RbZn(HSeO3)2Cl (P2/c): calculated and measured properties

Volume: calculated: r²SCAN 15.9 Å³/atom | expt.: 15.89 Å³/atom (293 K, diffraction)